Computed values

Formula; Symmetry; Case; measured; Method; Remark; Result
AlB2N2P; P3m1; under 6 GPa; -; DFT-PBEsol; -; calculated energy band gap 0.00 eV
Nb2MoRu4Ag; P4/mmm; (001)-plane biaxial strain: -3%; -; DFT-r2SCAN; doubtful; cell length c 6.781 Å
Ta2VFe3; R-3m; 120° spin structure; -; DFT-r2SCAN; doubtful; volume 13.5 Å³/atom
VCu2; Immm; -; -; DFT-r2SCAN; -; E_f 0.13 eV atom⁻¹
LaPtAu2; C2/c; at 4.5 GPa; -; N12-SX; -; N(E) within ~0.2 eV of EF 0.352 states/eV per atom
scheelite-type lutetium orthovanadate; -; (001)-plane biaxial strain: +1.6%; unstrained LuVO4 (I41/amd): volume 12.80 Å³/atom (298 K, diffraction); PET-OMAD-S+D3(BJ) (machine-learned potential); -; volume 11.3 Å³/atom
Ca2CrO3I; P4/nmm; -; -; rVV10; -; volume 17.1 Å³/atom
C8H4N2S2; P21/c; under 1.5 GPa; -; r2SCAN+D4; doubtful; effective mass of electrons 4.05 m_0
SrPt2P2; I4/mmm; -; -; DFT-HSE06; -; frequency of the lowest Γ-point optical mode (negative values denote imaginary frequencies) -33.94 cm^-1
Cu2AlBSe4; I-4; -; -; DFT-PBEsol; -; incompressibility 85 GPa
Br3F; Cmc21; -; -; PET-MAD-S 1.6+D3(BJ) (machine-learned potential); -; E_f -0.50 eV atom⁻¹
SiSe2; P-3m1; +1.5% biaxial strain in the (0001) plane; -; rVV10; -; "energy difference ΔE with respect to the unstrained lattice 4.900 meV atom⁻¹; average in-plane stress (σxx + σyy)/2 (tensile > 0) 2.320 GPa"
YScTl2Se4; P2/m; -; -; WC; -; effective mass of electrons 0.76 m_0
CdLa2MnO6; R3; ordering with R3 symmetry, 43% of pairs unlike; -; HISS; doubtful: it includes the strain energy of another functional's geometry; E − E(R-3 ordering) 90.09 meV atom⁻¹
LaRu2GeSi; I4mm; +0.75% biaxial strain in the (001) plane; -; DFT-PBEsol; -; volume 18.0 Å³/atom
Cu2TiSeTe2; Cmc21; -; -; DFT-HSE06; -; calculated energy band gap 0.33 eV
Rb4KNaLi2Te4; I-42m; on the lattice of Rb4NaAgLi2Te4; -; DFT-PBEsol; -; "elastic modulus C33 34.79 GPa; elastic modulus C44 6.25 GPa; isotropic Poisson ratio (VRH) 0.351; polycrystalline longitudinal sound velocity 3.086 km/s; transverse elastic wave velocity in the polycrystal 1.479 km/s; Debye temperature ΘD from the average sound velocity 154.8 K"
lithium hexafluorohafnate; P-31m; under 9 GPa; -; DFT-r2SCAN; -; calculated smallest direct gap 8.498 eV
Ti2HfIr2CoAl2; P-4m2; -; -; PBEsol+SOC; -; calculated energy band gap 0.00 eV
iron(II) molybdate; Cmcm; -; -; PBEsol+DMFT; -; "largest persistent d-electron local moment in the paramagnet 3.803 μ_B; largest instantaneous d-electron local moment 3.835 μ_B"
LaAu6Si2; P4/mmm; (001)-plane biaxial strain: -0.8%; -; r2SCAN+rVV10; -; "N(E) within ~0.2 eV of EF 0.352 states/eV per atom; energy difference ΔE with respect to the unstrained lattice 0.162 meV atom⁻¹; average in-plane stress (σxx + σyy)/2 (tensile > 0) -0.190 GPa"
SrCaZr2O6; Pmn21; -; -; DFT-HSE06; -; calculated smallest direct gap 5.596 eV
Co2Cu; I4/mcm; -; -; DFT-HSE06; -; "N(E) within ~0.2 eV of EF 0.262 states/eV per atom; spin polarization near EF -4.07 %; maximum spin magnetic moment on a single atom 2.172 μ_B"
Rh3Ni3Ru2Al8; P4/mmm; -; -; BEEF-vdW; -; N(E) within ~0.4 eV of EF 0.366 states/eV per atom
W2S2TeSe; Imm2; -; -; DFT-PBEsol; -; N(E) within ~0.4 eV of EF 0.503 states/eV per atom
Ta3ReS6Se2; Imm2; +3% biaxial strain in the (010) plane, other dimensions held; -; optB88-vdW; -; N(E) within ~0.4 eV of EF 0.410 states/eV per atom
RuCoCu2Al6; P3m1; -; -; HSE12; -; volume 14.5 Å³/atom
Cs2TlCl3; Immm; -; -; rSCAN; -; calculated energy band gap 4.40 eV
HfSi3C4; Amm2; -; -; DFT-PBEsol; -; volume 11.7 Å³/atom
Sr4CaCu; P4/mmm; -; -; DFT-HSE06; -; calculated energy band gap 0.00 eV
ZrCo2P2; P-3m1; -; -; MACE-MPA-0 (machine-learned potential); -; "VRH shear modulus G 74.31 GPa; Young's modulus (Voigt–Reuss–Hill average) 191.6 GPa; elastic modulus C11 227.6 GPa; elastic modulus C12 112.6 GPa; elastic modulus C13 103.9 GPa; elastic modulus C33 270.2 GPa"
ditantalum silicide; I4/mcm; uniaxial [110] strain of +0.8%; -; DFT-r2SCAN; -; mean ε_trans -0.207 %